First-principles data

## arsenic selenide in C2/m
LDA results
volume: 22.3 Å³ per atom
measured: volume 23.13 Å³/atom (diffraction)

## scandium monotelluride in P6$_3$/mmc, P = 3 GPa
PBEsol results
volume: 23.4 Å³ per atom
measured: ScTe (P63/mmc) at ambient pressure: volume 24.71 Å³/atom (293 K, diffraction)